{"compound": "Cu₂RaCl₆", "space_group": "Immm, orthorhombic", "method": "HSEsol", "remark": "doubtful: it relaxed to a cell whose proportions differ from the given one's by over 8%", "calculated bandgap energy [eV]": 0.0}
{"compound": "Mg2YSbO6", "space_group": "R-3", "method": "DFT (LDA)", "calculated bandgap energy [eV]": 3.8}
{"compound": "TiW₂Ta", "space_group": "Imm2, orthorhombic", "method": "AM05", "calculated bandgap energy [eV]": 0.0}
{"compound": "HP-clinoenstatite MgSiO₃", "method": "SCAN0", "calculated bandgap energy [eV]": 7.8, "measured": "MgSiO3 (enstatite, Pbca): band gap = 8.8 eV (300 K, normal-incidence specular reflectance)"}
{"compound": "Sn₃TeS₂Se₃", "space_group": "P3m1, trigonal", "method": "r2SCAN+D3(BJ)", "calculated bandgap energy [eV]": 0.0}
{"compound": "BiPtEr", "space_group": "F-43m, cubic", "system": "+1% biaxial strain in the (001) plane", "method": "HSEsol", "calculated bandgap energy [eV]": 0.0}
{"compound": "B20 PtAl", "space_group": "P213", "system": "+2.25% shear strain between [110] and [001]", "method": "LDA (VWN)", "calculated bandgap energy [eV]": 0.0, "measured": "unstrained PtAl (P213): band gap = 0 eV (a metal, no gap)"}
{"compound": "O1-NiO₂", "method": "rVV10", "remark": "doubtful: it relaxed to a cell whose proportions differ from the given one's by over 8%", "calculated bandgap energy [eV]": 0.6}
{"compound": "InHf₃B", "space_group": "Pm-3m, cubic", "method": "hybrid DFT (HSE06)", "calculated bandgap energy [eV]": 0.0}
{"compound": "TiZrCa₂N₄", "space_group": "P2/m, monoclinic", "system": "at 4 GPa", "method": "hybrid DFT (HSE06)", "calculated bandgap energy [eV]": 1.0}
{"compound": "Au2SbTe", "space_group": "Cm", "method": "HSEsol", "calculated bandgap energy [eV]": 0.0}
{"compound": "SnCdS₂", "space_group": "C2/m, monoclinic", "system": "-2.4% biaxial strain in the (001) plane", "method": "DFT (r2SCAN)", "remark": "doubtful: the gap is so narrow that the bands may be crossed or inverted", "calculated bandgap energy [eV]": 0.1}